Calculated properties

When Ag3AuCu2Sn2 [Pm] (+3% biaxial strain in the (010) plane) is calculated with DFT-PBEsol, the longest Ag bond length in the first coordination shell is 3.332 Å and the ε⊥ (normal to the (010) plane) is -3.483 %.
We ran DFT-PBE on Bi4O4SeTe [C2/m] (+3% uniaxial deformation along [001], cell otherwise fixed) and found that its average nearest-neighbor distance ⟨dNN⟩ is 2.569 Å, its distance from oxygen to the closest atom in its first coordination shell is 2.350 Å and its longest O bond length in the first coordination shell is 2.421 Å.
When SiC (cubic, F-43m) is measured, the smallest direct gap is 6.0 eV (300 K). When 4H-silicon carbide (initially P63mc, polymorph 2) is calculated with HSE06+D4, the calculated minimum direct band gap is 4.393 eV.
We ran DFT (LDA) on Ge2ScGaTe5 [P3m1] and found that its average volume per atom is 26.5 Å3/atom.
We ran WC on lutetium scandate (LuScO3) [C2/m] (remark: doubtful) and found that its hole effective mass (harmonic mean over directions) is 1.323 m_e.
We ran HSE06@PBE on Hf3ZrO8 [P-42m] (+2.4% biaxial strain in the (001) plane, other dimensions held) and found that its calculated minimum direct band gap is 6.096 eV.
As measured, unstrained Li2MgMn3O8 (cation-ordered cubic spinel, P4332) has an ordered moment of 3 μB (powder, for Mn, 1.8 K, SQUID magnetisation isotherm up to 7 T). When Li2MgMn3O8 [R-3m] (-2.4% uniaxial strain along [0001]) is calculated with DFT-r2SCAN, the maximum spin magnetic moment on a single atom is 2.869 μ_B.
We ran PET-OMat-S (machine-learned potential) on Si8GeCSn6 [Cm] (uniaxial strain ∥ [001]: +0.8%) and found that its average volume per atom is 24.3 Å3/atom.
When HfGe2SiO8 [Pmmm] (uniaxial strain ∥ [001]: +1.5%) is calculated with DFT-PBEsol, the electron effective mass is 0.34 m_e.
Experiment gives unstrained AlSb (F-43m) a volume of 28.86 Å³/atom (diffraction). We ran MACE-MPA-0 (machine-learned potential) on wurtzite aluminum antimonide (-1.2% isotropic strain within the (0001) plane) and found that its average volume per atom is 29.5 Å3/atom.
As measured, IrAl (Pm-3m) has a formation enthalpy of -185 kJ/mol (give or take 0.018, by direct synthesis calorimetry). We ran DFT-r2SCAN on IrAl [R-3m] (remark: doubtful: it includes the strain energy of another functional's geometry) and found that its heat of formation is -0.66 eV/atom.
Measurements on Re3B (Cmcm) find a = 2.89, b = 9.313, c = 7.258 Å (diffraction, on the paper's own axes). Measurements on unstrained Re3B (orthorhombic, Cmcm) find a density of 19.36 g/cm³ (theoretical density from lattice). When Re3B [Cmcm] (uniaxial strain ∥ [100]: +1%) is calculated with DFT-PBE, the lattice parameter a is 2.931 Å, the unit-cell edge length b is 9.373 Å, the c lattice constant is 7.319 Å, the mass density is 18.81 g/cm3, the average nearest-neighbor distance ⟨dNN⟩ is 2.238 Å and the distance from boron to the closest atom in its first coordination shell is 2.223 Å.
When MgCd4S4Se [R3m] is calculated with PET-OMat-S (machine-learned potential), the average volume per atom is 26.3 Å3/atom.
We ran revPBE on AgAu2 [Immm] and found that its electronic DOS in a window of about ±0.2 eV centered on the Fermi energy is 0.257 states/eV per atom and its average Fermi velocity is 12.34 10⁵ m/s.
We ran PET-OMat-S (machine-learned potential) on YInAlN3 [P4mm] and found that its softest optical mode frequency at q = 0 (negative if unstable) is -306.3 cm-1.
We ran DFT-PBE on niobium nitride (NbN) [I4_1md] (-1% isotropic strain within the (100) plane) and found that its E_strain is 5.309 meV per atom and its average of the two in-plane principal stresses (tension taken as positive) is -7.607 GPa.